First-principles data

Task: estimate the DFT-r2SCAN result for ordered CoGe<sub>0.25</sub>Si<sub>0.75</sub> (space group R3) (ε = +2% along [11-20], all other strain components zero).
Answer: average nearest-neighbor distance 2.315 Å, shortest bond length from Ge to its first coordination sphere 2.344 Å and maximum distance from Ge to its first-shell neighbors 2.808 Å

Task: estimate the GLLB-SC result for ordered Mg<sub>0.75</sub>Zn<sub>0.25</sub>O (space group Cmmm) (ε = +1.5% along [100], all other strain components zero).
Answer: theoretical band gap 5.6 eV

Task: estimate the SevenNet-0 (machine-learned potential) result for ordered Ru<sub>2</sub>Ge<sub>0.5</sub>Si<sub>0.5</sub> (space group P-6m2).
Answer: second-order elastic constant C<sub>11</sub> 255.5 GPa, second-order elastic constant C<sub>12</sub> 311.2 GPa, second-order elastic constant C<sub>13</sub> 193.8 GPa, second-order elastic constant C<sub>33</sub> 314.9 GPa and second-order elastic constant C<sub>44</sub> 16.92 GPa

Q: What does DFT-PBEsol give for Cu2InAlO4 (space group C2/m) (+0.5% uniaxial strain along [100]) (remark: doubtful)?
A: The harmonic average of the effective mass of holes over crystal directions is 2.975 m_e and the σ (uniaxial, tension positive) is 1.456 GPa.

Q: What does PBE+U give for MgGeSn<sub>2</sub>O<sub>6</sub> (space group R3)?
A: The electron effective mass is 0.80 m_e.

Task: estimate the Stillinger-Weber (force field) result for Zn<sub>7</sub>S<sub>2</sub>Se<sub>5</sub> (space group R3m) (+1.5% strain applied along the [0001] axis).
Answer: E(ε) − E(0) 1.386 meV atom⁻¹ and σ (uniaxial, tension positive) 1.359 GPa

In the lab, unstrained LiF (Fm-3m) shows a band gap of 13.6 eV (direct, at zone centre).
Task: estimate the WC result for LiF (space group Fm-3m) (+1.6% uniaxial strain along [001]).
Answer: theoretical direct band gap 9.021 eV

Q: What does DFT-PBEsol give for GeTiO3 (space group P4mm) (remark: doubtful)?
A: The electron effective mass is 1.16 m_e.

When MnTe (P63/mmc) is measured, the volume is 25.08 Å³/atom (diffraction).
Q: What does DFT-PBEsol give for α-MnTe (space group P63/mmc) (spins ferromagnetic)?
A: The mean atomic volume is 20 Å³/atom.

Q: What does DFT (LDA) give for ordered SrZr<sub>0.5</sub>Hf<sub>0.5</sub>O<sub>3</sub> (space group I4/m)?
A: The theoretical band gap is 3.7 eV.

Task: estimate the DFT-r2SCAN result for a 2D form of SnHgBi<sub>4</sub>Te<sub>8</sub>.
Answer: average nearest-neighbor distance 3.016 Å, z<sub>max</sub> − z<sub>min</sub> of the atomic positions 11.56 Å, cell length a 4.438 Å, lattice parameter b 7.651 Å and average distance from the Hg site to its 3 nearest neighbors 2.760 Å

Task: estimate the WC result for a 2D form of GeSc<sub>2</sub>Te<sub>4</sub> (uniaxially strained by +0.8% along a shortest lattice vector).
Answer: ionization energy 5.3 eV

Task: estimate the rigid-ion Morse (force field) result for ordered SrZr<sub>0.5</sub>Ti<sub>0.5</sub>O<sub>3</sub> (space group P4mm).
Answer: E − E(Amm2) 0.00 meV atom⁻¹

Task: estimate the revPBE+D3(BJ) result for 1T-SnSe2 (space group P-3m1) (+2.25% uniaxial strain along [11-20], other dimensions held) (remark: without LO-TO splitting).
Answer: ω<sub>max</sub>(Γ) 236 cm-1

Task: estimate the PBE+D3(BJ) result for TiReS<sub>3</sub>Se (space group P3m1).
Answer: mean atomic volume 18 Å³/atom

Task: estimate the DFT-PBE result for ZrWC<sub>2</sub> (space group P4/mmm).
Answer: ΔH<sub>f</sub> -0.4 eV/atom

Q: What does DFT-r2SCAN give for BaSrTi2O6 (space group Fm-3m) (+1% biaxial strain in the (001) plane) (remark: doubtful)?
A: The harmonic average of the effective mass of holes over crystal directions is 1.188 m_e.

Task: estimate the DFT (LDA) result for GaAl<sub>2</sub> (space group P-3m1) (+2.4% (0001) biaxial strain) (remark: doubtful: the k-mesh, or the interpolation on it, may be too coarse; without LO-TO splitting).
Answer: ω<sub>max</sub>(Γ) 280 cm-1

Task: estimate the DFT-PBE result for RbLaRu<sub>2</sub>O<sub>6</sub> (space group P4/mmm).
Answer: net spin moment 0.1 μ_B/atom

In experiments on Si0.5Ge0.5 (diamond-type random alloy, Fd-3m), the highest zone-centre phonon is 490 cm⁻¹ (film, 300 K, Raman scattering).
Q: What does GFN1-xTB (tight binding) give for SiGe (space group Pmma) (remark: without LO-TO splitting)?
A: The ω<sub>max</sub>(Γ) is 434 cm-1.

Q: What does DFT-r2SCAN give for RuNiAl2 (space group P4/mmm) (-0.5% uniaxial strain along [100])?
A: The D(E) averaged from about 0.2 eV below to about 0.2 eV above E<sub>F</sub> is 0.331 states/eV per atom and the mean Fermi speed is 5.557 10⁵ m/s.

Task: estimate the DFT-r2SCAN result for ordered PbS<sub>0.4</sub>Se<sub>0.6</sub> (space group C2/m) (remark: doubtful).
Answer: harmonic average of the effective mass of holes over crystal directions 0.143 m_e

Task: estimate the optB86b-vdW result for Mo3ReS8 (space group Pmm2) (-4.5% biaxial strain in the (010) plane) (remark: doubtful: the average over energy may be far from the value at the Fermi level itself, and can even change the other way).
Answer: D(E) averaged from about 0.4 eV below to about 0.4 eV above E<sub>F</sub> 0.213 states/eV per atom

Q: What does DFT-PBEsol give for ordered Rb<sub>0.5</sub>Cs<sub>0.5</sub>MgF<sub>3</sub> (space group P4/mmm)?
A: The ρ is 4.538 g cm⁻³, the average nearest-neighbor distance is 2.215 Å, the cell length a is 4.115 Å, the c-axis lattice parameter is 8.233 Å and the average distance from the Cs site to its 12 nearest neighbors is 2.943 Å.

Q: What does DFT-r2SCAN give for MgZnSe2 (space group Pmc21)?
A: The ΔH<sub>f</sub> is -1.1 eV/atom.

When unstrained GaAs (F-43m) is measured, the transverse speed of sound is 3.35 km/s (single crystal, 300 K, piezoelectrically active shear mode) and the Debye temperature is 362 K (273.2 K, calorimetric). When unstrained GaAs (cubic, F-43m) is measured, the longitudinal speed of sound is 5.2 km/s.
Q: What does PET-OMat-S (machine-learned potential) give for gallium arsenide (space group Pa-3) (constrained to the InAs lattice)?
A: The speed of sound (longitudinal, polycrystalline) is 3.298 km/s, the shear sound speed (polycrystalline) is 2.318 km/s and the Debye temperature derived from elastic moduli is 249.8 K.

Task: estimate the DFT-PBE result for TiSi<sub>2</sub>C<sub>2</sub>Sn (space group Imm2).
Answer: net spin moment 0.2 μ_B/atom

Task: estimate the DFT (LDA) result for HfSi4C5 (space group P3m1) (remark: doubtful: it includes the strain energy of another functional's geometry).
Answer: ΔH<sub>f</sub> -0.1 eV/atom

Q: What does DFT-PBEsol give for TiMoSeS (space group P3m1) (-0.75% uniaxial strain along [11-20])?
A: The cell length a is 3.258 Å, the c-axis lattice parameter is 6.613 Å, the ρ is 6.995 g cm⁻³, the average nearest-neighbor distance is 2.455 Å, the shortest bond length from Mo to its first coordination sphere is 2.437 Å and the maximum distance from Mo to its first-shell neighbors is 2.604 Å.

Task: estimate the PET-OMat-S (machine-learned potential) result for Fe<sub>2</sub>Co<sub>3</sub>Ni<sub>3</sub> (space group P4mm).
Answer: shear modulus (VRH average) 86.15 GPa, aggregate Young's modulus Y (VRH) 221.6 GPa, second-order elastic constant C<sub>11</sub> 231.7 GPa, second-order elastic constant C<sub>12</sub> 147.2 GPa, second-order elastic constant C<sub>13</sub> 139.5 GPa and second-order elastic constant C<sub>33</sub> 237.3 GPa

Experimentally, unstrained ZnO (wurtzite, P63mc) has a band gap of 3.37 eV.
Q: What does HSE06@PBE give for zinc oxide (space group P4<sub>2</sub>/mnm) (+0.5% (001) biaxial strain)?
A: The theoretical band gap is 2.4 eV.

When unstrained InGaP2 (alloy, F-43m) is measured, the highest zone-centre phonon is 372 cm⁻¹ (infrared transmission).
Task: estimate the DFT-PBEsol result for CuPt-ordered InGaP2 (space group R3m) (+1% uniaxial strain along [0001]) (remark: without LO-TO splitting).
Answer: ω<sub>max</sub>(Γ) 346 cm-1